First-principles data

Task: estimate the DFT (LDA) result for Sr2CoH5 in I4mm.
Answer: C13 25.49 GPa, C33 109.7 GPa, C44 29.28 GPa, isotropic Poisson ratio (VRH) 0.239, isotropic aggregate V$_P$ 4.814 km/s and speed of sound (shear waves, polycrystal) 2.818 km/s

Task: estimate the DFT (LDA) result for BaZnO$_2$ in P4/nmm, tetragonal.
Answer: V/N 14.3 Å³/atom
Experiment gives BaZnO2 (P3121) a volume of 17.00 Å³/atom (diffraction).

Task: estimate the DFT-PBEsol result for Pd$_3$Ni$_{13}$ in P-6m2, hexagonal.
Answer: density of states within about 0.4 eV of the Fermi energy 1.572 states/eV per atom, spin polarisation of the electronic states near the Fermi level -63.59 % and max. atomic spin moment m$_s$ 0.716 Bohr magnetons

Task: estimate the GFN1-xTB (tight binding) result for ZrW2MoSe3S5 in Pm (+1% uniaxial strain along [100], other dimensions held) (remark: doubtful: it relaxed to a cell whose proportions differ from the given one's by over 8%).
Answer: strain energy E$_s$ 0.692 meV atom⁻¹ and uniaxial tensile stress (negative in compression) 1.284 GPa

Q: What does PET-OMat-S (machine-learned potential) give for MnFe4Ni3 in C2?
A: The E$_f$ is 0.03 eV atom⁻¹.

Q: What does DFT-PBEsol give for Ga$_5$Al$_3$P$_6$As$_2$ in Cm, monoclinic?
A: The directionally averaged hole effective mass (harmonic mean) is 0.232 m₀.

Task: estimate the rMS-RPBEl result for C$_4$H$_6$O$_2$ in P2$_1$/c, monoclinic (at p = 6 GPa).
Answer: calculated bandgap 5.13 eV

Task: estimate the r2SCAN+rVV10 result for Ta$_3$WTi$_2$C$_6$ in P-3m1, trigonal.
Answer: E$_f$ -0.73 eV atom⁻¹

Q: What does DFT-PBEsol give for Pt$_5$Cu$_3$ in P4/mmm, tetragonal?
A: The C33 is 270.6 GPa, the C44 is 98.66 GPa, the isotropic Poisson ratio (VRH) is 0.362, the isotropic aggregate V$_P$ is 4.379 km/s, the speed of sound (shear waves, polycrystal) is 2.034 km/s and the Θ$_D$ (elastic) is 285.0 K.

Task: estimate the r2SCAN+D3(BJ) result for In$_2$AsP in P4/mmm, tetragonal.
Answer: calculated bandgap 0.00 eV

Task: estimate the DFT-HSE06 result for Ge3SnS2Se2 in Pmm2 (remark: doubtful: it includes the strain energy of another functional's geometry).
Answer: E$_f$ -0.19 eV atom⁻¹

Task: estimate the GW (G0W0@PBEsol) result for In$_7$GaSe$_4$S$_4$ in P3m1, trigonal (at p = 1 GPa).
Answer: calculated minimum direct band gap 1.298 eV

Q: What does DFT (LDA) give for Bi2In2Te3S3 in Pm (remark: doubtful: it includes the strain energy of another functional's geometry)?
A: The E$_f$ is -0.33 eV atom⁻¹.

Q: What does DFT (LDA) give for TaSn2PtS8 in P2/m (-0.5% biaxial strain in the (001) plane) (remark: doubtful: the average over energy may be far from the value at the Fermi level itself, and can even change the other way)?
A: The density of states within about 0.4 eV of the Fermi energy is 0.237 states/eV per atom.

Task: estimate the rev-vdW-DF2 result for C$_6$H$_8$N$_2$O$_4$S in P2$_1$/m, monoclinic (remark: doubtful: it includes the strain energy of another functional's geometry).
Answer: E$_f$ -0.49 eV atom⁻¹

Q: What does HSE06+D3(BJ) give for C$_{10}$H$_4$N$_2$S$_2$ in P2$_1$/c, monoclinic?
A: The calculated minimum direct band gap is 2.567 eV and the directionally averaged hole effective mass (harmonic mean) is 2.603 m₀.

Task: estimate the DFT-PBEsol result for Ti$_4$GeN$_2$ in Cmcm, orthorhombic.
Answer: density of states within about 0.4 eV of the Fermi energy 0.488 states/eV per atom

Q: What does DFT-HSE06 give for W$_2$Ru$_5$Co in Amm2, orthorhombic?
A: The density of states within about 0.2 eV of the Fermi energy is 0.541 states/eV per atom, the Hill-averaged shear modulus G$_H$ is 192.2 GPa, the isotropic Young's modulus in the Voigt–Reuss–Hill (VRH) scheme is 486.3 GPa, the isotropic Poisson ratio (VRH) is 0.265, the isotropic aggregate V$_P$ is 6.460 km/s and the speed of sound (shear waves, polycrystal) is 3.651 km/s.

Q: What does PET-OMat-S (machine-learned potential) give for Zr$_2$RhCu$_3$Al$_2$ in P3m1, trigonal?
A: The Hill-averaged shear modulus G$_H$ is 54.46 GPa, the isotropic Young's modulus in the Voigt–Reuss–Hill (VRH) scheme is 143.6 GPa, the C11 is 206.8 GPa, the C12 is 99.23 GPa, the C13 is 89.08 GPa and the C33 is 219.5 GPa.

Task: estimate the RS-DDH result for CaBi$_2$HfO$_6$ in R3, rhombohedral (at p = 8 GPa).
Answer: onset energy of strong light absorption (abs. coeff. 10/μm) 4.608 eV, reflectance (589 nm) 15.26 %, index of refraction at 589 nm 2.282, imaginary part of the refractive index at 589 nm 0.000, index of refraction at 193 nm 2.985 and imaginary part of the refractive index at 193 nm 1.047

Task: estimate the DFT-HSE06 result for Hf$_2$Cu$_2$GaSiAs$_2$ in P-4m2, tetragonal.
Answer: V/N 16.2 Å³/atom

Task: estimate the DFT-HSE06 result for Pb$_5$SnS$_3$Te$_3$ in P3m1, trigonal (+1.2% axial strain in the [0001] direction).
Answer: mean lateral strain ε$_{lat}$ -0.369 %

Task: estimate the DFT-r2SCAN result for SnTe$_2$ in Pa-3, cubic (+3% biaxial strain parallel to (111)).
Answer: strain energy E$_s$ 4.352 meV atom⁻¹ and direction-averaged in-plane stress σ$_{ip}$ (positive for tension) 0.669 GPa

Q: What does DFT-r2SCAN give for Au$_3$VTe$_4$ in P-42m, tetragonal?
A: The density of states within about 0.2 eV of the Fermi energy is 0.231 states/eV per atom.

Task: estimate the DFT (LDA) result for C$_6$H$_8$O$_4$ in P-1, triclinic (remark: doubtful).
Answer: CBM effective mass 3.53 m₀

Task: estimate the DFT-r2SCAN result for W$_3$Ta$_2$NbAl$_2$ in Pm, monoclinic.
Answer: V/N 16.3 Å³/atom

Q: What does DFT (LDA) give for Cu$_6$Sn in R-3m, rhombohedral (+2.25% biaxial strain parallel to (10-10))?
A: The density of states within about 0.2 eV of the Fermi energy is 0.291 states/eV per atom.

Q: What does PBEsol0 give for TiSn$_3$SSe$_7$ in P3m1, trigonal (-1.5% biaxial strain parallel to (0001))?
A: The calculated minimum direct band gap is 1.459 eV.

Q: What does DFT-HSE06 give for CaInAsS in R3m?
A: The calculated minimum direct band gap is 1.235 eV.

Task: estimate the DFT-r2SCAN result for HfNbSi₂W₂ in Amm2.
Answer: volumetric mass density 11.99 g/cm³, mean NN distance 2.561 Å, unit-cell edge length a 3.372 Å, lattice parameter b 4.592 Å, c 12.44 Å and ⟨d⟩ from the Nb site to its 10 NNs 2.818 Å

Task: estimate the PET-MAD-S 1.6+D3(BJ) (machine-learned potential) result for CCl$_3$F$_3$Si in C2/m, monoclinic (at p = 3 GPa) (remark: without LO-TO splitting).
Answer: highest optical phonon frequency at Γ 1160 1/cm

Task: estimate the MS2 result for Cs$_3$LuF$_6$ in Fm-3m, cubic.
Answer: calculated minimum direct band gap 5.385 eV